TaNb7AlGaGe2 in P1
functional: PBEsol
average volume per atom: 17 Å³/atom

sodium silicide in P3m1
functional: rev-vdW-DF2
average volume per atom: 26 Å³/atom
measured: NaSi (C2/c): volume 24.23 Å³/atom (293 K, diffraction)

Pd4Au in C2/m
functional: optB88-vdW
average volume per atom: 16 Å³/atom

InSc3Ag2 in P4/mmm
functional: TPSS
average volume per atom: 21 Å³/atom

HgTe in F-43m, +1% uniaxial strain along [111]
functional: PET-OMAD-S+D3(BJ) (machine-learned potential)
average volume per atom: 33 Å³/atom
measured: unstrained HgTe (F-43m): volume 33.50 Å³/atom (diffraction)

In2Ga2SSe3 in Cm
functional: HSE06+D3
average volume per atom: 27 Å³/atom

CsCl-type CaPd in Pm-3m
functional: mBEEF
average volume per atom: 22 Å³/atom

Ba4AsSe2F in P2/m
functional: PBEsol
average volume per atom: 33 Å³/atom

TiZrS4 in Cm
functional: rVV10
average volume per atom: 22 Å³/atom

copper zinc bromide Cu2ZnBr4 in P-42m
functional: HSE06
average volume per atom: 26 Å³/atom

dimolybdenum nitride in P6_3/mmc
functional: LDA
average volume per atom: 12 Å³/atom
measured: Mo2N (I41/amd): volume 11.76 Å³/atom (diffraction)

Cd3Zn3S2Se4 in P3m1
functional: r2SCAN
average volume per atom: 25 Å³/atom

ZrSnPtSe6 in Cm
functional: rVV10
average volume per atom: 25 Å³/atom

hcp aluminum
functional: PBEsol
average volume per atom: 16 Å³/atom
measured: Al (Fm-3m): volume 16.41 Å³/atom (diffraction)

L10 FePt in P4/mmm, +1% uniaxial strain along [100]
functional: HSE06
average volume per atom: 14 Å³/atom
measured: unstrained FePt (P4/mmm): volume 13.80 Å³/atom (diffraction)

LiBeAs in P4/nmm
functional: PET-OMat-S (machine-learned potential)
average volume per atom: 14 Å³/atom
measured: volume 14.57 Å³/atom (diffraction)

In3Al2N2P3 in R3m, -1.2% uniaxial strain along [1-100]
functional: r2SCAN
average volume per atom: 19 Å³/atom

zirconium monotelluride in P4/nmm, +1.2% biaxial strain in the (001) plane
functional: vdW-DF3-opt1
average volume per atom: 25 Å³/atom
measured: unstrained ZrTe (P-6m2): volume 23.68 Å³/atom (diffraction)

potassium thallium strontium bromide KTlSr2Br6 in R3
functional: LDA
average volume per atom: 35 Å³/atom

CdHgSSe in P3m1
functional: HSE06
average volume per atom: 27 Å³/atom

intermetallic IrPtSn4 in P4/mmm, -0.8% biaxial strain in the (001) plane
functional: PET-OMat-S (machine-learned potential)
average volume per atom: 23 Å³/atom

titanium niobium aluminum carbide Ti3Nb3Al2C4 in P-3m1
functional: PET-MAD-S 1.6 (machine-learned potential)
average volume per atom: 13 Å³/atom

hafnium tantalum germanide HfTaGe in Fmmm
functional: r2SCAN+SOC
average volume per atom: 18 Å³/atom

HfTi2Zn3 in P4/mmm
functional: HSE06
average volume per atom: 16 Å³/atom

strontium silver arsenide Sr2AgAs in Fm-3m
functional: PBEsol+D3
average volume per atom: 26 Å³/atom

FeRhCoSi in F-43m
functional: rev-vdW-DF2
average volume per atom: 12 Å³/atom

Ni2B in C2/m
functional: SevenNet-0 (machine-learned potential)
average volume per atom: 9 Å³/atom
measured: Ni2B (I4/mcm): volume 8.82 Å³/atom (diffraction)

cubic perovskite YAlO3 in Pm-3m
functional: MS2
average volume per atom: 10 Å³/atom
measured: YAlO3 (P63/mmc): volume 12.34 Å³/atom (diffraction)

carbon diselenide in C2/c
functional: HSE06+D3(BJ)
average volume per atom: 28 Å³/atom

soda ash in P6_3/mcm
functional: PBEsol
average volume per atom: 11 Å³/atom
measured: Na2CO3 (C2/m): volume 11.56 Å³/atom (295 K, diffraction)

Ga2NAs in P3m1, +1% biaxial strain in the (0001) plane
functional: r2SCAN
average volume per atom: 17 Å³/atom

RbCsMgBrCl3 in I4mm, +2% biaxial strain in the (001) plane
functional: LAK
average volume per atom: 32 Å³/atom